Q: What does EAM (force field) give for intermetallic AlMo3 (P4/mmm, No. 123) (remark: doubtful: it relaxed to a cell whose proportions differ from the given one's by over 8%; without LO-TO splitting)?
A: The ω_max(Γ) is 269 1/cm.

Q: What does DFT (PBEsol) give for scandium indium nitride (ScInN2) (I-42d, No. 122) (remark: without LO-TO splitting)?
A: The ω_max(Γ) is 608 1/cm.

Q: What does DFT (PBEsol) give for tantalum molybdenum nitride (TaMoN2) (P63/mmc, No. 194) (remark: without LO-TO splitting)?
A: The ω_max(Γ) is 638 1/cm.

Q: What does GFN1-xTB (tight binding) give for AsGaInP3 (P3m1, No. 156) (remark: without LO-TO splitting)?
A: The ω_max(Γ) is 381 1/cm.

Q: What does PET-OMAD-S (machine-learned potential) give for intermetallic RuPtAgTa (F-43m, No. 216) (remark: without LO-TO splitting)?
A: The ω_max(Γ) is 196 1/cm.

Task: estimate the DFT (PBEsol) result for intermetallic Ca2Bi (I4/mmm, No. 139) (remark: without LO-TO splitting).
Answer: ω_max(Γ) 217 1/cm

Task: estimate the PET-OMat-S (machine-learned potential) result for CHfNNb (I41md, No. 109) (remark: without LO-TO splitting).
Answer: ω_max(Γ) 609 1/cm

In the lab, PbSe (Fm-3m) shows a zone-centre TO phonon of 44 cm⁻¹ (300 K).
Q: What does DFT-LDA give for rock-salt PbSe (Fm-3m) (remark: without LO-TO splitting)?
A: The ω_max(Γ) is 57 1/cm.

Q: What does DFT (PBEsol) give for gamma-TiAl (P4/mmm) (-1.5% biaxial strain in the (001) plane) (remark: without LO-TO splitting)?
A: The ω_max(Γ) is 309 1/cm.

Experiment gives ZnGeP2 (I-42d) a highest zone-centre phonon of 399 cm⁻¹ (optical phonon spectroscopy).
Q: What does PET-OMAD-S (machine-learned potential) give for chalcopyrite-type ZGP (remark: without LO-TO splitting)?
A: The ω_max(Γ) is 385 1/cm.

Q: What does DFT (PBEsol) give for intermetallic Ta2CuAl5 (P4/mmm, No. 123) (remark: without LO-TO splitting)?
A: The ω_max(Γ) is 355 1/cm.

Task: estimate the DFT (r2SCAN) result for C2SiW (P3m1, No. 156) (remark: without LO-TO splitting).
Answer: ω_max(Γ) 783 1/cm